Simulation summary

KNiO2 (I-42d) by PET-OMat-S (machine-learned potential) -> bulk modulus 54 GPa
cubic perovskite potassium bismuthate (Pm-3m, no. 221) by PET-OMat-S (machine-learned potential) -> bulk modulus 84 GPa
ZnSe (Fm-3m) by SevenNet-l3i5 (machine-learned potential) -> bulk modulus 70 GPa; vs experimental value: ZnSe (zincblende, F-43m): bulk modulus = 62.4 GPa
ZnHgSeTe (P3m1, no. 156) by MACE-MPA-0 (machine-learned potential) -> bulk modulus 41 GPa
Ge3Si3N8 (C2, no. 5) by MACE-MPA-0 (machine-learned potential) -> bulk modulus 210 GPa
InAlPSb (P-4m2, no. 115) by SevenNet-l3i5 (machine-learned potential) -> bulk modulus 51 GPa
B2 nickel monoaluminide (Pm-3m, no. 221) by PET-MAD-S 1.6 (machine-learned potential) -> bulk modulus 144 GPa; vs experimental value: bulk modulus = 158 GPa
TiPtS4 (P3m1, no. 156) by PBE+D3(BJ) -> bulk modulus 44 GPa
δ-niobium nitride by PET-OMat-S (machine-learned potential) -> bulk modulus 269 GPa; vs experimental value: bulk modulus = 348 GPa
Ti3CN2 (Cmcm, no. 63) by PET-OMat-S (machine-learned potential) -> bulk modulus 252 GPa
Co4B3 (C2/c, no. 15) by SevenNet-0 (machine-learned potential) -> bulk modulus 279 GPa
wurtzite InN (P63mc) by MACE-MPA-0+D3(BJ) (machine-learned potential) -> bulk modulus 120 GPa; vs experimental value: bulk modulus = 125.5 GPa (powder, x-ray diffraction in a diamond-anvil cell)
Si5Ge7 (C2, no. 5) by GFN1-xTB (tight binding) -> bulk modulus 61 GPa
Hg3S2Se (Cm, no. 8) by MACE-MPA-0 (machine-learned potential) -> bulk modulus 44 GPa
RuRhNi (P3m1, no. 156) by PET-OMat-S (machine-learned potential) -> bulk modulus 239 GPa
Li2SrCdSb2 (Pmc21) by PET-MAD-S 1.6 (machine-learned potential) -> bulk modulus 27 GPa
GaVO4 (gallium vanadate) (Cmmm, no. 65) by PET-OMat-S (machine-learned potential) -> bulk modulus 174 GPa
lonsdaleite (C) (P63/mmc) by DFT (LDA) -> bulk modulus 467 GPa; vs experimental value: C (diamond, Fd-3m): bulk modulus = 444 GPa (295 K)
Al3BSb2As2 (Pmm2, no. 25) by PBE+D3 -> bulk modulus 67 GPa
Ge4C (C2/m, no. 12) by GFN1-xTB (tight binding) -> bulk modulus 88 GPa
Ru3Co2Ni3 (P-4m2, no. 115) by PET-OMat-S (machine-learned potential) -> bulk modulus 207 GPa
CuAu-ordered Ga2PAs by DFT (LDA) -> bulk modulus 79 GPa
B2 TiRu (Pm-3m, no. 221) by DFT-PBE -> bulk modulus 215 GPa
Li2ScYS4 (C2/m, no. 12) by MACE-MPA-0 (machine-learned potential) -> bulk modulus 47 GPa
Mn3Fe3Sn2 (P4mm, no. 99) by PET-OMat-S (machine-learned potential) -> bulk modulus 65 GPa
HfFe2 (Fd-3m, no. 227) by DFT-r2SCAN -> bulk modulus 154 GPa
delta-HAlO2 (Pnnm, no. 58) by MACE-MPA-0+D3(BJ) (machine-learned potential) -> bulk modulus 223 GPa; vs experimental value: HAlO2 (Pmn21): bulk modulus = 152 GPa (powder, static compression)
Ti4C3N (Pm-3m, no. 221) by DFT (LDA) -> bulk modulus 295 GPa
CdHgSTe (R3m, no. 160) by DFT-PBE -> bulk modulus 39 GPa
HfTiC2 (P4/mmm, no. 123) by PET-MAD-S 1.6 (machine-learned potential) -> bulk modulus 222 GPa
Ga2AlSbAs2 (Imm2, no. 44) by PET-OMat-S (machine-learned potential) -> bulk modulus 55 GPa
PbSi4C3Ge2 (I-4m2, no. 119) by GFN1-xTB (tight binding) -> bulk modulus 123 GPa